Calculated properties

Compound & Space group & System & Method & Remark & Result & experimental value \\
\hline
NbPtSe2Te2 & Pm & - & rev-vdW-DF2 & - & V/N 24.9 Å³ per atom & - \\
RuNiCuAl3 & P4mm, tetragonal & - & PET-OMat-S (machine-learned potential) & - & elastic modulus C44 100.1 GPa; ν (Hill average) 0.284; polycrystalline longitudinal sound velocity 6.255 km s⁻¹; transverse wave speed cT in a polycrystalline solid 3.434 km s⁻¹; θD from elastic constants 484.8 K & - \\
Sn3Ge3N8 & R3 & - & GGA-PBEsol & - & formation energy from the elements 0.09 eV/atom & - \\
zinc-blende AlP & F-43m, cubic & (001) biaxial strain, ε = +0.75% & RPBE & - & ΔE vs. the undeformed cell 0.899 meV atom⁻¹; mean in-plane stress (negative in compression) 0.924 GPa & - \\
Pt2TaSi & Pmc2_1, orthorhombic & under uniaxial strain of +1.5% in the [001] direction & optB88-vdW & - & mean density of states in a window of roughly ±0.2 eV centred on EF 0.518 states/eV per atom & - \\
NaLiTa2O6 & R3, rhombohedral & - & GGA-PBEsol & - & calculated bandgap 3.30 eV & - \\
Na2S & P6_3/mmc, hexagonal & - & MACE-MPA-0+D3(BJ) (machine-learned potential) & - & energy relative to the Fm-3m phase 66.89 meV atom⁻¹ & - \\
Y2O2Se & P-3m1, trigonal & under uniaxial strain of +1% in the [0001] direction & GGA-PBE & without LO-TO splitting & maximum zone-center phonon frequency (no LO-TO splitting) 441 1/cm & - \\
BeCd2Te3 & P3m1, trigonal & - & PBE+D3 & - & V/N 30.2 Å³ per atom & - \\
rock-salt ScS & Fm-3m, cubic & - & GGA-PBEsol & - & V/N 17.1 Å³ per atom & volume = 17.23 Å³/atom (diffraction) \\
Pt2Si3C3Sn2 & P3m1, trigonal & (11-20) biaxial strain, ε = +2.4% & rVV10 & - & out-of-plane strain ε⊥ for the (11-20) orientation -2.211 % & - \\
Ti2MoNbRu4 & Pmmm, orthorhombic & - & PET-MAD-S 1.6 (machine-learned potential) & - & Voigt–Reuss–Hill shear modulus 65.58 GPa; isotropic Young's modulus in the Voigt–Reuss–Hill (VRH) scheme 175.7 GPa & - \\
Mg2H2GeO5 & Imm2, orthorhombic & - & MACE-MPA-0 (machine-learned potential) & - & V/N 12.8 Å³ per atom & - \\
β-Ge3N4 & P63/m & -1.5% uniaxial strain along [0001] & GGA-PBE & - & V/N 12.9 Å³ per atom & - \\
BN & Fmm2 & -3% uniaxial strain along [001], other dimensions held & HSE06@PBE & - & calculated direct band gap 6.004 eV & BN (hexagonal (h-BN), P63/mmc): smallest direct gap = 6.4 eV (film, 300 K, photocurrent spectroscopy) \\
NaCl-type LaP & - & - & GGA-PBE & without LO-TO splitting & maximum zone-center phonon frequency (no LO-TO splitting) 157 1/cm & - \\
Bi2Se & I4_1/amd, tetragonal & under uniaxial strain of +1% in the [001] direction & GFN1-xTB (tight binding) & - & V/N 30.3 Å³ per atom & - \\
In2PAs & I-42d & +2.4% biaxial strain in the (100) plane & GFN1-xTB (tight binding) & - & V/N 27.6 Å³ per atom & - \\
Er4Co3Ga8Sn8 & P4/mmm & - & GGA-PBE & - & a-axis lattice constant 6.258 Å; cell parameter along the c axis 12.05 Å & - \\
TaCoW2 & F-43m, cubic & - & DFT-LDA & not the ground state & mean density of states in a window of roughly ±0.2 eV centred on EF 1.002 states/eV per atom; Fermi-surface average of vF 2.767 10⁵ m/s; spin polarization around the Fermi energy -2.11 %; largest single-site spin moment (m_max) 0.963 Bohr magnetons & - \\
La2LuAl3O9 & Cmmm & at 6 GPa & r2SCAN meta-GGA & - & V/N 10.2 Å³ per atom & - \\
cubic CsI & - & (110) biaxial strain, ε = -1.2% & PET-OMAD-S (machine-learned potential) & - & ΔE vs. the undeformed cell 1.072 meV atom⁻¹; mean in-plane stress (negative in compression) -0.319 GPa & - \\
Hf3Si3N8 & P-6, hexagonal & - & GGA-PBEsol & - & V/N 13.4 Å³ per atom & - \\
Cu2CoSiS4 & I-42m, tetragonal & (001) plane strained biaxially by +1.6%, remaining dimensions unchanged & GGA-PBEsol & - & total magnetic moment per atom 0.00 μ_B/atom & - \\
BaSrHfTiO6 & Pmmm, orthorhombic & - & GGA-PBEsol & - & calculated direct band gap 2.457 eV & - \\
lonsdaleite-type Sn & - & - & revPBE & doubtful & mean density of states in a window of roughly ±0.2 eV centred on EF 0.041 states/eV per atom & - \\
PbGe2Te3 & Immm, orthorhombic & - & PET-OMat-S (machine-learned potential) & - & V/N 30.0 Å³ per atom & - \\
ZrPtS4 & P2/m, monoclinic & (100) biaxial strain, ε = +1.6% & PBE+D3(BJ)-ATM & - & ΔE vs. the undeformed cell 4.320 meV atom⁻¹; mean in-plane stress (negative in compression) 2.131 GPa & - \\
LaTiNO2 & I2_12_12_1, orthorhombic & - & GGA-PBEsol & - & V/N 12.1 Å³ per atom & - \\
CuAlTi2O6 & R3, rhombohedral & - & r2SCAN+D3(BJ) & doubtful & total (electronic + ionic) dielectric constant 25.5 & - \\
zinc-blende InP & F-43m, cubic & (001) biaxial strain, ε = -2% & GGA-PBE & - & density 4.654 g/cm³; average nearest-neighbor distance 2.567 Å; shortest P nearest-neighbour distance 2.567 Å; maximum first-shell bond length around phosphorus 2.567 Å; out-of-plane strain ε⊥ for the (001) orientation 2.080 % & unstrained InP (cubic, F-43m): density = 4.81 g/cm³ (300 K) \\
hexagonal diamond Si & - & under uniaxial strain of -1.2% in the [1-100] direction & GW (G₀W₀@PBE) & - & calculated direct band gap 1.647 eV & unstrained Si (phase not stated): smallest direct gap = 3.4 eV (4.2 K, at Γ point) \\